Simulation summary

| Formula | Space group | System | Method | Remark | Result | experimental value |
|---|---|---|---|---|---|---|
| tetragonal Zr6WPd intermetallic | I4/mmm | - | SevenNet-0 (machine-learned potential) | without LO-TO splitting | top optical phonon 154 cm-1 | - |
| AlB2-type CrB2 | - | -1.5% biaxial strain parallel to (0001) | r2SCAN | - | density of states within about 0.2 eV of the Fermi level 0.432 states/eV per atom; mean Fermi velocity 3.033 10⁵ m/s; spin polarisation near the Fermi level 69.61 %; largest spin moment on one atom 2.130 μB | unstrained CrB2 (hexagonal C32 (AlB2-type), P6/mmm): ordered moment 0.5 μB (single crystal, for Cr, neutron scattering) |
| RhCu2Al4 | Cmmm | - | MS0 | - | volume 14 Å³/atom | - |
| monoclinic TaRb3CO8 | Cm | - | HSE06 | - | density 4.088 g/cm³; mean distance to the nearest neighbour 1.776 Å; lattice constant a 9.451 Å; lattice constant b 9.865 Å; lattice constant c 6.071 Å; β of the conventional cell 124.0 ° | - |
| monoclinic Al2Ga2NP3 | Cm | +1% biaxial strain parallel to (100) | DD-RSH-CAM | - | theoretical smallest direct gap 1.235 eV | - |
| monoclinic CdSnSSe | P2/m | cell parameters taken from SnGeSSe | PBEsol | - | theoretical band gap 0.0 eV | - |
| orthorhombic OsSnPb intermetallic | Ima2 | - | r2SCAN | - | density of states within about 0.2 eV of the Fermi level 0.834 states/eV per atom | - |
| orthorhombic CrMnIrNi intermetallic | Pmmm | - | PBEsol | not the ground state; doubtful; without LO-TO splitting | top optical phonon 263 cm-1 | - |
| monoclinic In3PSb2 | Cm | - | mBEEF | doubtful: it includes the strain energy of another functional's geometry | energy of formation 0.0 eV/atom | - |
| rhombohedral FeCoNi3 intermetallic | R3m | P = 16 GPa | BEEF-vdW | - | density of states within about 0.2 eV of the Fermi level 0.978 states/eV per atom; spin polarisation near the Fermi level -65.59 %; largest spin moment on one atom 2.419 μB | - |
| Pb2FeTaO6 | Pmm2 | +2% uniaxial strain along [001] | mBEEF | not the ground state | largest spin moment on one atom 4.126 μB | unstrained Pb2FeTaO6 (alloy, R3m): ordered moment 3.08 μB (for Fe, 10 K, neutron powder diffraction) |
| cubic SrPtAl intermetallic | P213 | - | PET-OMat-S (machine-learned potential) | - | shear modulus (Hill average) 15.13 GPa; Young's modulus (Hill average) 41.76 GPa; elastic constant C11 75.04 GPa; elastic constant C12 49.95 GPa; elastic constant C44 17.14 GPa; Poisson's ratio (Hill average) 0.381 | - |
| L12 Co3Ti | Pm-3m | -1.5% biaxial strain parallel to (110) | MVS | doubtful | density of states within about 0.2 eV of the Fermi level 0.916 states/eV per atom; mean Fermi velocity 2.644 10⁵ m/s; spin polarisation near the Fermi level -91.06 %; largest spin moment on one atom 1.237 μB | - |
| MnO4 | P2/m | spins alternating (010) planes | LDA | - | theoretical band gap 0.0 eV | - |
| orthorhombic Pb2CSn | Ama2 | +0.5% biaxial strain parallel to (001) | GAM | - | density of states within about 0.2 eV of the Fermi level 0.327 states/eV per atom | - |
| trigonal Sr3In3Ge2NbO14 | P321 | - | LDA | - | theoretical smallest direct gap 2.661 eV | - |